{"compound": "LuNi2In", "space_group": "Fm-3m, #225", "method": "r²SCAN", "V/N [Å^3/atom]": 16.1}
{"compound": "SrSn2As2", "space_group": "R-3m, #166", "experiment": "volume 27.27 Å³/atom (diffraction)", "method": "HSE", "V/N [Å^3/atom]": 28.0}
{"compound": "ZrIBr", "space_group": "P-6m2, #187", "method": "r²SCAN+rVV10", "V/N [Å^3/atom]": 27.9}
{"compound": "AlBr3", "space_group": "Imm2, #44", "experiment": "AlBr3 (P21/c): volume 34.16 Å³/atom (293 K, diffraction)", "method": "r²SCAN+rVV10", "V/N [Å^3/atom]": 31.0}
{"compound": "Y3Hg5", "space_group": "P-62m", "method": "r²SCAN+rVV10", "V/N [Å^3/atom]": 24.5}
{"compound": "BaBiCuS3", "space_group": "P21/m", "method": "r²SCAN", "V/N [Å^3/atom]": 25.3}
{"compound": "MgIn2Te4", "space_group": "I-42m, #121", "method": "rev-vdW-DF2", "V/N [Å^3/atom]": 35.4}
{"compound": "ThCN", "space_group": "C2/m, #12", "method": "r²SCAN+rVV10", "V/N [Å^3/atom]": 16.8}
{"compound": "Li2IrH2", "space_group": "I4/mmm", "method": "r²SCAN", "V/N [Å^3/atom]": 9.0}
{"compound": "InHfS2", "space_group": "P63/mmc, #194", "method": "r²SCAN", "V/N [Å^3/atom]": 23.7}
{"compound": "Cs2YbF4", "space_group": "I4/mmm", "method": "r²SCAN", "V/N [Å^3/atom]": 22.3}
{"compound": "γ-SnF2", "experiment": "SnF2 (P212121): volume 18.11 Å³/atom (diffraction)", "method": "rev-vdW-DF2", "V/N [Å^3/atom]": 18.1}
{"compound": "CsCl-type NaCl", "experiment": "NaCl (Fm-3m): volume 22.19 Å³/atom (diffraction)", "method": "r²SCAN+rVV10", "V/N [Å^3/atom]": 20.3}
{"compound": "VH2BO5", "space_group": "Cc", "method": "r²SCAN", "V/N [Å^3/atom]": 8.7}
{"compound": "Yb2Tl", "space_group": "Pnma", "experiment": "volume 31.13 Å³/atom (diffraction)", "method": "r²SCAN", "V/N [Å^3/atom]": 29.4}
{"compound": "LuNiCd7", "space_group": "Cmcm, #63", "method": "r²SCAN", "V/N [Å^3/atom]": 20.3}